Zr$_{2}$VSb (P4/mmm) by SOGGA => density of states within about 0.2 eV of the Fermi energy 0.743 states/eV per atom, avg. Fermi velocity v$_{F}$ 3.156 10⁵ m/s
SrCaTi$_{4}$O$_{10}$ (P1), -3% biaxial strain in the (100) plane, other dimensions held by GLLB-SC => theoretical direct gap E$_{g}$,dir 5.301 eV
PdHgIn$_{4}$ (P4/mmm) by DFT-LDA => formation energy from the elements -0.32 eV atom⁻¹
V2CO (P63/mmc) by r2SCAN meta-GGA => cell volume per atom 9.1 Å³ per atom
Ga5AlB2N8 (P3m1), at 3 GPa by CAM-B3LYP => theoretical direct gap E$_{g}$,dir 7.295 eV
MnIr$_{3}$Al$_{2}$ (P$\bar{3}$m1), at 20 GPa by PBEsol+DMFT => maximum dynamically screened moment of a d shell in the paramagnetic state 3.534 μB, maximum instantaneous local moment of a d shell 3.699 μB
SnZrMoS$_{6}$ (P3m1) by PBEsol+DMFT => maximum dynamically screened moment of a d shell in the paramagnetic state 0.479 μB, maximum instantaneous local moment of a d shell 1.924 μB, m*/m$_{band}$ 1.431
LiLa2RuO6 (P21/c), +2% uniaxial strain along [100] by TASK => largest atomic spin magnetic moment 2.097 μB; vs experimental value: unstrained LiLa2RuO6 (P21/c): ordered moment = 2.2 μB (for Ru, give or take 0.2, by neutron diffraction)
CrIr2Zn (P4/mmm) by SOGGA => elastic constant C$_{13}$ 205.8 GPa, elastic constant C$_{33}$ 360.0 GPa, elastic constant C$_{44}$ 155.1 GPa, Poisson's ratio (Voigt–Reuss–Hill average) 0.283, isotropic aggregate V$_{P}$ 5.411 km s⁻¹, transverse acoustic velocity v$_{T}$ in polycrystalline form 2.976 km s⁻¹
MgAl2SiO6 (R3) by SevenNet-l3i5 (machine-learned potential) (remark: without LO-TO splitting) => highest-frequency Γ mode without LO–TO splitting 744 1/cm
Hf4InC2Sb (P-6m2) by rMS-RPBEl => reflectivity at 589 nm 49.31 %, n(589 nm) 2.855, extinction coefficient κ (λ = 589 nm) 2.769, n(193 nm) 1.740, extinction coefficient κ (λ = 193 nm) 2.327
Nb$_{2}$PtPd$_{3}$ (Pmm2), +0.75% biaxial strain in the (100) plane by r2SCAN meta-GGA => lattice parameter a 2.805 Å, b 3.968 Å, lattice constant c 8.508 Å, mass per unit volume 12.28 g cm⁻³, average nearest-neighbor distance ⟨d$_{NN}$⟩ 2.800 Å, shortest Pt nearest-neighbour distance 2.797 Å